Simulation summary

ordered AlP0.25As0.75 [Pmm2], under biaxial strain of +1% in the (001) plane by GGA-PBEsol → lowest optical phonon at the zone centre (negative if imaginary) 86.37 cm⁻¹
Rb2SiF6 [Fm-3m], uniaxial strain ε = +0.5% along [111] by GGA-PBEsol (remark: without LO-TO splitting) → highest zone-center phonon 713 cm⁻¹; vs measured: unstrained Rb2SiF6 (Fm-3m): highest zone-centre phonon = 732 cm⁻¹ (powder, infrared absorption in Nujol mull)
SnSi2O6 [C2/c] by rigid-ion Morse (force field) → volume 12 Å³ per atom
MoReS4 [Pm], uniaxial strain ε = -1% along [100] by r²SCAN+D3(BJ) → volume 18 Å³ per atom
ordered LiTa0.5Nb0.5O3 [R-3] by GGA-PBE (remark: without LO-TO splitting) → highest zone-center phonon 868 cm⁻¹
NiAs-type BaO by AM05 → electron effective mass 0.51 electron masses; vs measured: BaO (phase not stated): electron mass = 0.86 m_e (500 to 700 K, polaron, Hall mobility)
Cd2Bi [Fd-3m] by GGA-PBE → volume 26 Å³ per atom
ScMg2TaO6 [Fm-3m] by MACE-MPA-0 (machine-learned potential) → formation energy -2.6 eV per atom